Simulation summary

As measured, BiTaO4 (Pnna) has a volume of 13.72 Å³/atom (diffraction). With GGA-PBEsol, we obtain for bismuth tantalate (BiTaO₄) (P2/c, monoclinic) a volume per atom of 13 Å³ per atom. With LDA, we obtain for Ge₈H₁₉AlCl₂N₂ (P2₁, monoclinic) an enthalpy of formation of -0.2 eV atom⁻¹. Calculations on Rh₃Co₂ (R3̄m, rhombohedral) with optPBE-vdW yield a total magnetic moment per atom of 0.7 Bohr magnetons per atom. With PET-OMAD-S (machine-learned potential), we obtain for ordered Ge₀.₈₇₅Si₀.₁₂₅ (P4̄m2, tetragonal) (under uniaxial strain of +1% in the [100] direction) a strain-induced change in total energy of 0.746 meV atom⁻¹ and a σ (uniaxial, tension positive) of 1.060 GPa.